Fe3Rh (Fm-3m) was studied in r²SCAN, where its enthalpy of formation equals -0.14 eV per atom. ZrFeS2 (Pmma) was studied in SevenNet-l3i5 (machine-learned potential) (remark: not the ground state), where its enthalpy of formation equals -0.82 eV per atom. Within SCAN+rVV10, MoO2 (Pa-3) is found to have an average DOS within approximately ±0.4 eV of the Fermi level of 0.226 states/eV per atom, a spin polarization P close to the Fermi level of 97.35 % and a highest spin moment of any atom of 1.884 Bohr magnetons. Within vdW-DF3-opt2, LaRhP (P6_3/mmc) is found to have an average DOS within approximately ±0.2 eV of the Fermi level of 0.911 states/eV per atom, a VRH shear modulus G of 40.74 GPa, a Young's modulus (Voigt–Reuss–Hill average) of 109.9 GPa, a c11 of 202.7 GPa, a c12 of 127.5 GPa and a c13 of 76.44 GPa. C10H14FeN4O12 (P-1) (at 8 GPa) was studied in r²SCAN+rVV10 (remark: doubtful: two programs disagree under rVV10), where its highest spin moment of any atom equals 3.631 Bohr magnetons. Within GGA-PBEsol, coesite (SiO2) (-1.6% uniaxial strain along [001]) is found to have a cell volume per atom of 11.5 Å³/atom. When unstrained SiO2 (C2/c) is measured, the volume is 11.45 Å³/atom (diffraction). Pd7Cu (Fm-3m) was studied in PBEsol+DMFT, where its max. long-lived d moment (PM state) equals 0.117 Bohr magnetons, its largest equal-time local magnetic moment of any d shell equals 0.709 Bohr magnetons and its quasiparticle mass enhancement equals 1.204. Within GGA-PBEsol, KVCl6 (F-43m) (+2% uniaxial strain along [111]) (remark: doubtful) is found to have an average electron effective mass of 1.57 m_0. Within r²SCAN, Fe4Co3NiB4 (Amm2) is found to have an enthalpy of formation of -0.22 eV per atom. Within GGA-PBEsol, Sr4CaS5 (I4/mmm) (remark: without LO-TO splitting) is found to have a top zone-centre optical mode of 288 cm⁻¹. NaRuFeP2 (C2) was studied in r²SCAN, where its enthalpy of formation equals -0.53 eV per atom. Lu5FeAg4 (P4/mmm) was studied in GGA-PBEsol, where its enthalpy of formation equals -0.24 eV per atom. Within HSE, Ti4N2O5 (I4cm) is found to have a computed E_g^dir of 2.719 eV and a hole effective mass m_h* harmonically averaged over directions of 0.805 m_0. Within HSE, BeCN2 (I-42d) (-0.75% biaxial strain in the (001) plane) is found to have a cell volume per atom of 9.4 Å³/atom. Within HSEsol, FeCuGe (Cmcm) (on the lattice of FeCuSi) is found to have a net spin moment of 0.00 Bohr magnetons per atom. HgTlN3O6 (R3) was studied in SG4, where its average electron effective mass equals 0.40 m_0. Within rev-vdW-DF2, Nb3ReS8 (P-6m2) is found to have a cell volume per atom of 18.9 Å³/atom. Within PET-OMat-S (machine-learned potential), Pd2AgSn (P4/mmm) (on the lattice of Pd2CuSn) is found to have a bulk modulus B of 189 GPa. Within HSE, La3In4Ge2 (C2/m) (-3% biaxial strain in the (001) plane) is found to have a cell volume per atom of 26.1 Å³/atom. C5H8NO3PS (P21/c) (at 4.5 GPa) was studied in TASK, where its computed E_g^dir equals 3.223 eV. Co5Pd2 (C2/m) (on the lattice of Co5Ni2) was studied in N12, where its average DOS within approximately ±0.2 eV of the Fermi level equals 0.930 states/eV per atom, its spin polarization P close to the Fermi level equals -66.37 % and its highest spin moment of any atom equals 1.566 Bohr magnetons. Fe3C2 (Cmcm) was studied in rev-vdW-DF2 (remark: doubtful: it includes the strain energy of another functional's geometry), where its enthalpy of formation equals 0.11 eV per atom. Within SCAN+rVV10, Sc3GeN2 (P6_3/mmc) (at 1.5 GPa) is found to have an average DOS within approximately ±0.4 eV of the Fermi level of 0.194 states/eV per atom. Within GGA-PBEsol, PuNi5 (P6/mmm) (+0.5% biaxial strain in the (0001) plane) is found to have a lattice constant a of 4.828 Å, a c of 3.884 Å, a crystallographic density D_x of 11.39 g/cc, an average nearest-neighbor distance ⟨d_NN⟩ of 2.456 Å, a distance from plutonium to the closest atom in its first coordination shell of 2.787 Å and a largest Pu–ligand distance in the first coordination shell of 3.098 Å. Experimentally, unstrained PuNi5 (CaZn5 type, P6/mmm) has a = 4.87, c = 3.97 Å and a density of 10.8 g/cm³ (X-ray).